Simulation summary

compound, space group, theory, remark, result, experiment
XA-type Fe2CoSi, -, revPBE+D3, -, magnetic moment per atom 1.2 μB/atom, saturation moment per atom 1.248 μB (inverse Heusler Xa (Hg2CuTi type))
HgCl2 (mercuric chloride), Pnma, PBE0, it relaxed far from the starting structure, length of lattice vector a 14.111 Å; cell length b 6.582 Å; c-axis lattice parameter 4.201 Å, "a = 12.735, b = 5.963, c = 4.325 Å (diffraction, on the paper's own axes)"